According to SevenNet-l3i5+D3(BJ) (machine-learned potential), MgAu2F12 [P-4m2] (remark: doubtful: it relaxed to a cell whose proportions differ from the given one's by over 8%) has a cell volume per atom of 16.9 Å³ per atom.
At the PET-OMat-S (machine-learned potential) level, CaNi2Ga [P63/mmc] shows a cell volume per atom of 17.9 Å³ per atom.
According to WC, Ga2AlP3 [Cm] (under 2 GPa pressure) has a cell volume per atom of 20.1 Å³ per atom.
According to MACE-MPA-0 (machine-learned potential), CeCdPO [R-3m] has a cell volume per atom of 19.8 Å³ per atom.
At the r²SCAN level, BaIr [R-3m] shows a cell volume per atom of 37.8 Å³ per atom.
In the lab, C2H12B2N2 (P21/c) shows a volume of 7.55 Å³/atom (100 K, diffraction). According to r2SCAN+D3(BJ), C2H12B2N2 [P2_1/c] has a cell volume per atom of 7.2 Å³ per atom.
According to OFR2, ordered In0.25Al0.75P [Amm2] ((100) biaxial strain, ε = -2%) has a cell volume per atom of 21.0 Å³ per atom.
Measurements on unstrained Ti3Al (P63/mmc) find a volume of 16.72 Å³/atom (300 K, diffraction). At the r2SCAN+D3(BJ)-ATM level, D019 trititanium aluminide ((10-10) biaxial strain, ε = -1.2%) shows a cell volume per atom of 16.1 Å³ per atom.
At the PET-OMat-S (machine-learned potential) level, ordered Ba0.25Ca0.75GeO3 [Pm] (remark: doubtful) shows a cell volume per atom of 11.3 Å³ per atom.
According to r2SCAN+D3(BJ), ZrSeTe [P2_1/m] has a cell volume per atom of 28.7 Å³ per atom.
According to r²SCAN, MgPdRuGe2 [I-4m2] has a cell volume per atom of 17.2 Å³ per atom.
According to LDA, Ba2SrO3 [C2/m] (C2/m ordering) has a cell volume per atom of 18.9 Å³ per atom.
According to PET-OMat-S (machine-learned potential), La3Cu [Pnma] has a cell volume per atom of 31.2 Å³ per atom.
At the GFN1-xTB (tight binding) level, Al6PAs5 [R3] shows a cell volume per atom of 21.6 Å³ per atom.
According to PET-OMat-S (machine-learned potential), Fe4Pd4Pt5 [I4/m] has a cell volume per atom of 14.6 Å³ per atom.
At the r²SCAN level, MnCo3 [R-3m] shows a cell volume per atom of 11.7 Å³ per atom.
According to PBEsol+D3(BJ)+SOC, iridium monoboride [Cmcm] ((010) biaxial strain, ε = +3%) has a cell volume per atom of 11.1 Å³ per atom.
At the MACE-MPA-0 (machine-learned potential) level, Pd5Pt [P-62m] shows a cell volume per atom of 15.6 Å³ per atom.
According to r2SCAN+D3(BJ), Ga2S2Te [R-3m] has a cell volume per atom of 21.4 Å³ per atom.
Measurements on CoPt3 (Pm-3m) find a volume of 14.06 Å³/atom (diffraction). At the PBEsol level, CoPt3 [C2/m] (spins parallel) shows a cell volume per atom of 14.1 Å³ per atom.
At the PET-OMat-S (machine-learned potential) level, LaScPtPdZn4 [Amm2] shows a cell volume per atom of 18.8 Å³ per atom.
Experiment gives TiO2 (I41/amd) a volume of 11.35 Å³/atom (298 K, diffraction). According to MACE-MPA-0 (machine-learned potential), anatase (titanium(IV) oxide) has a cell volume per atom of 11.8 Å³ per atom.
According to TM, Sr3Ta2TiO9 [P-3m1] has a cell volume per atom of 12.9 Å³ per atom.
At the PBEsol level, HCdOF [Pmn2_1] shows a cell volume per atom of 11.4 Å³ per atom.
According to HSE06, ScPb2TaO6 [P4/mcc] has a cell volume per atom of 13.4 Å³ per atom.
According to r²SCAN, Hf3Si5C8 [P3m1] has a cell volume per atom of 12.4 Å³ per atom.
At the PBEsol level, CuHg2InS4 [Cm] (-2.4% biaxial strain in the (100) plane) shows a cell volume per atom of 22.4 Å³ per atom.
According to optB88-vdW, HfZrTaTe6 [R3] has a cell volume per atom of 30.4 Å³ per atom.
According to PBEsol, Sr4Te3 [R-3m] has a cell volume per atom of 39.5 Å³ per atom.
At the PBEsol level, Zr6N [P-31m] (-0.5% uniaxial strain along [11-20]) shows a cell volume per atom of 19.9 Å³ per atom.
At the r²SCAN level, RhZn2Ga [P2_1/m] shows a cell volume per atom of 14.0 Å³ per atom.
According to PBEsol+D3, Ag2GaAsSe4 [I-4] has a cell volume per atom of 25.9 Å³ per atom.